LDA run on Hg3ZnS3Te in Pm, using the Cd3ZnS3Te cell parameters finished: calculated band gap = 0.00 eV
r2SCAN+rVV10 run on MgIn2Cl4 in C2/m finished: calculated band gap = 2.57 eV
HSE06 run on YPd5Te in P4/mmm finished: calculated band gap = 0.00 eV
rSCAN run on Ti2PtS4Se2 in P3m1 finished: calculated band gap = 0.00 eV
r2SCAN+D3(BJ)-ATM run on BaAg2SiSe2Te2 in C2 finished: calculated band gap = 0.56 eV
SG4 run on Rb2Te in P4/nmm finished: calculated band gap = 1.66 eV [lab value: Rb2Te (phase not stated): band gap = 3.3 eV]
HSE06 run on Mg3Hg3Se2S4 in Cm, using the Cd3Hg3Se2S4 cell parameters finished: calculated band gap = 1.69 eV
GW (G0W0 from HSE06) run on t-elemental selenium, +1.12% shear, axes [0001] and [1-100] finished: calculated band gap = 1.87 eV [lab value: unstrained Se (P3121): band gap = 1.8 eV (298 K)]
PBEsol run on CsCl-type ScAg finished: calculated band gap = 0.00 eV
GW (G0W0 from r2SCAN) run on Ca3Sn2PbTe6 in C2/m finished: calculated band gap = 0.74 eV
MS-B86bl run on KZn2BO3Cl2 in R32 finished: calculated band gap = 4.21 eV [lab value: optical gap = 6.42 eV (UV absorption edge)]
HSE06 run on ZrAl3-type Pd3In in I4/mmm, -2% biaxial strain in the (100) plane finished: calculated band gap = 0.00 eV
HSE06 run on Sc2YAlO6 in R-3 finished: calculated band gap = 6.11 eV
r2SCAN run on indium(II) sulfide in Pnnm, +1% biaxial strain in (100), no Poisson relaxation finished: calculated band gap = 1.77 eV [lab value: unstrained InS (β, orthorhombic, Pnnm): band gap = 2.07 eV (indirect)]
rMS-RPBEl run on selenium(IV) fluoride in P2_1, P = 1 GPa finished: calculated band gap = 4.57 eV
HSE12s run on ScHfZr2 in Cmmm finished: calculated band gap = 0.00 eV
DD-r2SCANH+SOC run on Cs2LiRhBr6 in P-3m1 finished: calculated band gap = 4.47 eV
HSE06 run on yttrium monoaluminate in R-3c finished: calculated band gap = 6.76 eV
r2SCAN run on Ba2InPO6 in Fm-3m, under biaxial strain of +1.5% in the (001) plane finished: calculated band gap = 0.96 eV
HSE06 run on LaCu4In2 in I4/mmm finished: calculated band gap = 0.00 eV
HSE06 run on Ag2CuRu in I-4m2 finished: calculated band gap = 0.00 eV
r2SCAN run on pyrochlore Lu2V2O7, P = 3 GPa finished: calculated band gap = 0.00 eV
PBEsol run on Fe2Pd4CuPt in Cmmm, P = 8 GPa finished: calculated band gap = 0.00 eV
HSE06 run on CsRbIn2Br6 in Cm finished: calculated band gap = 3.60 eV